DFT results

compound	space group	system	theory	remark	result	lab value
Hf4CuZnN2	P-6m2	-	HSE06	-	formation energy -0.9 eV per atom	-
orthorhombic WP2	-	-	rVV10	-	theoretical bandgap 0.0 eV	band gap 0 eV (a metal, no gap)
Rb4Li2BiSb	Amm2	+3% uniaxial strain along [001]	PBEsol	-	wavenumber of the lowest-lying optical phonon at the Brillouin zone centre (negative if imaginary) 43.34 1/cm	-
Hg4SSe3	P-4m2	-	r2SCAN	-	wavenumber of the lowest-lying optical phonon at the Brillouin zone centre (negative if imaginary) 12.22 1/cm	-
Cu2HgSnSTe3	Cm	at 4.5 GPa	HSEsol	doubtful	theoretical smallest valence-to-conduction band gap at the same k-point 0.626 eV	-
B3As2N	Cmc21	-	PET-OMAD-S (machine-learned potential)	-	VRH shear modulus G 162.2 GPa; Hill Young's modulus EH 376.1 GPa; highest zone-center phonon frequency of the computed cell 928.9 1/cm; energy of mixing ΔE_mix (reference states: BN and BAs, both in space group P63mc) 304.2 meV per atom; νH 0.160; longitudinal sound velocity vl (polycrystalline) 8.819 km s⁻¹	-
GaAlAsSb	Pmc21	-	PBEsol+D3(BJ)	-	wavenumber of the lowest-lying optical phonon at the Brillouin zone centre (negative if imaginary) 41.88 1/cm	-
ScAgTe2	P3m1	-	r2SCAN	-	formation energy -0.9 eV per atom	-
Cs2K2AgAuSb2	P-1	-	r2SCAN	doubtful	low-frequency dielectric constant 11	-
K3Na3Sb2AsH3	R3	-	r2SCAN+D3(BJ)-ATM	-	one-third of the trace of the high-frequency dielectric tensor 4.926; direction-averaged n(0) 2.220	-
NaScS2	P-3m1	-	evGW0@r2SCAN	-	theoretical bandgap 3.8 eV	-
Ba2Te2SeS	P1	+1.2% biaxial strain in the (001) plane	r2SCAN	-	wavenumber of the lowest-lying optical phonon at the Brillouin zone centre (negative if imaginary) 35.15 1/cm	-